At the r2SCAN level, ordered Sr₀.₇₅Ca₀.₂₅O (Pm-3m) shows a calculated band gap E_g of 3.8 eV. According to r²SCANh, In₈Ga₂₄BiP₃₁ (Cm) has a calculated band gap E_g of 1.0 eV. At the HSE06 level, Ga2Se2S (R3m) shows a calculated band gap E_g of 1.9 eV. According to HSE06, YAgSe₂ (P-42₁m) has a calculated band gap E_g of 1.8 eV. At the HSE06 level, ordered Mg₀.₅Zn₀.₅I₂ (Pnma) shows a calculated band gap E_g of 3.5 eV. Measurements on Al2SiO5 (Pnma) find a band gap of 9.1 eV (single crystal, XPS valence edge plus core-level electron energy loss onset). At the HSE06 level, Al₂SiO₅ (C2/m) shows a calculated band gap E_g of 7.2 eV. At the HSE06 level, FeSbS (P2₁/c) shows a calculated band gap E_g of 1.4 eV. According to HSE06, SrB₄N₅H (P2₁/c) has a calculated band gap E_g of 4.0 eV. According to r²SCANh, Ag₁₅GaBP₁₅N₃₂ (I-4) has a calculated band gap E_g of 2.3 eV. At the r²SCAN+rVV10 level, RaBaCuScO3Te (P4/nmm) shows a calculated band gap E_g of 1.4 eV. According to HSE06, Si₄O₇ (P3₂) has a calculated band gap E_g of 3.4 eV. In experiments on LaRhSi3 (I4mm), the band gap is 0 eV (tI10 (BaNiSn3 type), a metal, no gap). At the r2SCAN level, LaRhSi3 (I4mm) shows a calculated band gap E_g of 0.0 eV. According to r2SCAN, Co3Ni2Al4Si2 (Immm) has a calculated band gap E_g of 0.0 eV. At the r²SCAN+rVV10 level, CuSc₂SbTe₂ (P2/m) shows a calculated band gap E_g of 0.0 eV. At the HSE06 level, CaNdScO4 (Pnma) (remark: 4f levels left out) shows a calculated band gap E_g of 4.8 eV. According to HSE06, Zr2TiO6 (P42/mnm) has a calculated band gap E_g of 4.2 eV.